Ca₂CdIBr₅ in Cm, uniaxially strained by -1.2% along [010] | PET-OMAD-S+D3(BJ) (machine-learned potential) (remark: without LO-TO splitting) | highest-frequency Γ mode without LO–TO splitting 243 cm-1
o-hafnium dioxide in Pca2₁, under biaxial strain of -2% in the (100) plane | DD-RSH-CAM | calculated smallest valence-to-conduction band gap at the same k-point 7.357 eV; vs expt.: unstrained HfO2 (monoclinic, P21/c): smallest direct gap 5.61 eV (powder, 300 K, diffuse reflectance)
In₄AlPBi₄ in I4̄m2 | LDA | calculated VBM–CBM gap 0.00 eV
Mg₂WAu₃ in P4/mmm | r2SCAN | density of states within about 0.2 eV of the Fermi energy 0.419 states/eV per atom | Drude ħω_p (rms average over x, y and z) 6.004 eV | unscreened plasma energy in the basal plane 6.705 eV | bare c-axis plasma frequency ωp,c 4.271 eV | orientation-averaged ρλ product 11.06 10⁻¹⁶ Ω m² | ρλ figure of merit for basal-plane transport 9.501 10⁻¹⁶ Ω m²
MgSc₃Ag₂ in P4/mmm | HSE06 | density of states within about 0.2 eV of the Fermi energy 0.591 states/eV per atom
BeZn₃S₄ in Amm2 | r2SCAN | static dielectric constant 8.3
CdAl₂GeN₄ in I4̄2m | PET-OMat-S (machine-learned potential) | stiffness matrix element C44 127.0 GPa | isotropic Poisson ratio (VRH) 0.271 | polycrystalline longitudinal sound velocity 7.477 km/s | polycrystalline shear wave velocity 4.192 km/s | ΘD (elastic) 606.7 K
InSnF₅ in Immm, under biaxial strain of -1.5% in the (001) plane | r2SCAN | lowest q = 0 optical phonon frequency ν_opt (minus sign if imaginary) -25.69 cm-1 | average ε∞ 2.638 | isotropically averaged refractive index n(λ → ∞) 1.624
La₃Y₂Si₂O₁₂ in C2/m | PBEsol | density of states within about 0.4 eV of the Fermi energy 0.560 states/eV per atom | shear modulus (VRH average) 62.91 GPa | E_Hill 166.4 GPa | highest Γ-point phonon frequency of the simulation cell 686.5 cm-1 | isotropic Poisson ratio (VRH) 0.323 | polycrystalline longitudinal sound velocity 6.572 km/s
YPd2CuGa2 in P-3m1 | r2SCAN | mean atomic volume 17.1 A^3/atom
infinite-layer LaNiO₂, under biaxial strain of -2.4% in the (001) plane | HSE06 | density of states within about 0.2 eV of the Fermi energy 0.079 states/eV per atom | near-EF spin polarization 65.16 % | highest spin magnetic moment among all atomic sites 0.966 Bohr magnetons
K₂AuAs in Cmcm | PBEsol | heat of formation -0.48 eV per atom